Calculated properties

compound & space group & case & measured & method & remark & result \\
\hline
Ca1 Ge1 Ta1 & P4/nmm & - & - & DFT-PBEsol & - & volume 21.4 Å³ per atom \\
O1 Ra1 & P6_3/mmc & (11-20)-oriented surface, d_slab = 3.9 Å & - & DFT (r2SCAN) & - & surface energy 0.31 J/m² \\
S4 Sn1 Te1 & Pmn2_1 & gallium-on-tellurium substitution, sublattice concentration 1/4 & - & DFT (LDA) & doubtful & net spin moment of the cell 0.000 μB; largest spin moment on one atom 0.000 μB \\
N4 Si2 Sn1 & Pm & - & - & GFN1-xTB (tight binding) & - & mean electron mass 0.92 electron masses \\
Cd1 Se3 Zn2 & P31m & (10-10)-oriented surface, d_slab = 12.2 Å & - & DFT-PBEsol & - & surface energy 0.32 J/m² \\
Ba1 O3 Ti1 & Amm2 & yttrium-on-barium substitution, sublattice concentration 1/8 & - & hybrid DFT (HSE06) & doubtful: a missing or small moment may come from starting with too little spin, or none & substitution energy 0.05 eV \\
Mn1 Ru6 V5 & Cmmm & (010)-oriented surface, d_slab = 12.6 Å & - & PET-OMat-S (machine-learned potential) & not the ground state & surface energy 2.40 J/m² \\
Hf2 La1 Pd9 & P4/mmm & - & - & DFT (r2SCAN) & - & lattice constant a 4.052 Å; lattice constant c 12.17 Å \\
Cu3 Gd1 Mn4 O12 & Im-3 & neutral copper-on-manganese antisite defect, 40-atom supercell & - & DFT (r2SCAN) & - & density of states within about 0.4 eV of the Fermi level 0.160 states/eV per atom; spin polarisation near the Fermi level 18.73 %; net spin moment of the cell 42.83 μB; largest spin moment on one atom 6.958 μB \\
Ba1 Mn1 P1 & P4/nmm & - & - & DFT (LDA) & - & density of states within about 0.4 eV of the Fermi level 0.900 states/eV per atom; spin polarisation near the Fermi level -23.52 %; largest spin moment on one atom 1.392 μB \\
Si1 Ta2 & I4/mcm & gold-on-silicon substitution, sublattice concentration 1/8 & - & DFT-PBEsol & - & substitution energy 2.00 eV \\
Pd2 Pt1 Te6 & P-3m1 & - & - & PBEsol+DMFT & - & largest lasting moment of a d shell in the paramagnet 0.037 μB; largest instantaneous moment of a d shell 0.822 μB \\
Al1 Ga1 N1 P1 & Pmc2_1 & - & - & MACE-MPA-0 (machine-learned potential) & - & volume 15.4 Å³ per atom \\
NdOBr & P4/nmm & (100) surface, 4.0 Å film & - & DFT-PBEsol & - & ionization potential 4.93 eV \\
W3RuIr2 & P4/mmm & (101) surface, 8.0 Å film & - & r²SCAN+SOC & - & surface energy 3.37 J/m² \\
Hf3 S4 Se4 Ti1 & - & yttrium-on-hafnium substitution (site 2 of 3) in a sheet, sublattice concentration 1/9 & - & hybrid DFT (HSE06) & - & calculated widest gap near the Fermi level 1.077 eV; calculated gap between filled and empty levels 0.000 eV \\
chalcopyrite ZnGeSb2 & - & - & - & DFT-PBEsol & - & bulk modulus 52 GPa \\
Ti2Pt3Cu3 & R32 & (10-10) surface, 8.1 Å film & - & hybrid DFT (HSE06) & - & density of states within about 0.2 eV of the Fermi level 0.358 states/eV per atom \\
Au1 Cu1 F6 & P2_1/c & (010)-oriented surface, d_slab = 13.8 Å & - & DFT (r2SCAN) & - & surface energy 0.52 J/m² \\
Au4 Cu2 Ni1 & I4/mmm & neutral nickel vacancy defect, 28-atom supercell & - & DFT (r2SCAN) & doubtful: the average over energy may be far from the value at the Fermi level itself, and can even change the other way & density of states within about 0.4 eV of the Fermi level 0.395 states/eV per atom \\
Nb1 O8 Ta1 Ti2 & Immm & (010)-oriented surface, d_slab = 9.9 Å & - & DFT (r2SCAN) & - & mean distance to the nearest neighbour 1.920 Å; distance between the film's outermost nuclei 9.055 Å; shortest distance between two atoms 1.827 Å \\
RhPtNiAl3 & P4mm & - & - & SevenNet-0 (machine-learned potential) & - & bulk modulus 171 GPa \\
Ir1 P1 Te1 & Pbca & (001)-oriented surface, d_slab = 6.1 Å & - & rev-vdW-DF2 & doubtful: it includes the strain energy of another functional's geometry & surface energy 0.87 J/m² \\
Ni2 Pu2 Sn1 & P4/mbm & (100)-oriented surface, d_slab = 3.5 Å & - & LDA+SOC & not the ground state & net moment 1.98 μB per atom \\
Cu1 Ru4 Zr5 & P4/mmm & (101)-oriented surface, d_slab = 12.6 Å & - & r²SCAN+SOC & - & work function 3.70 eV \\
CsCl-type FeSi & - & - & FeSi (Pm-3m): a = 2.77 Å (film, X-ray diffraction); FeSi (cubic, P213): density = 6.1 g/cm³ (298 K) & DFT (r2SCAN) & - & lattice constant a 2.727 Å; density 6.873 g/cm³; mean distance to the nearest neighbour 2.362 Å; shortest distance between two atoms 2.362 Å \\
Hf1 Se3 Te1 Ti1 & P2_1/m & tantalum-on-titanium substitution, sublattice concentration 1/4 & - & PET-OMAD-S (machine-learned potential) & doubtful: it includes the strain energy of another functional's geometry & substitution energy 1.00 eV \\
F1 H11 Sc4 & Cm & neutral scandium vacancy defect (next to 11 H), 32-atom supercell & - & DFT-PBEsol & - & density of states within about 0.4 eV of the Fermi level 0.090 states/eV per atom \\
La3Cu3Sb4 & I-43d & - & - & WC & - & calculated widest gap near the Fermi level 0.269 eV; calculated gap between filled and empty levels 0.269 eV \\
Al3 In3 P5 Sb1 & Pm & gallium-on-indium substitution (next to 4 P), sublattice concentration 1/6 & - & DFT (r2SCAN) & - & lattice constant a 5.707 Å; lattice constant b 4.055 Å; lattice constant c 12.30 Å; mean distance from the doped site to its 4 nearest neighbours 2.409 Å; change in volume per atom -1.956 % \\
Al1 Cr3 Nb2 & R-3m & indium-on-aluminum substitution, sublattice concentration 1/4 & - & hybrid DFT (HSE06) & - & substitution energy 1.93 eV \\
ThNiPb & F-43m & - & - & DFT (r2SCAN) & - & calculated band gap 0.50 eV \\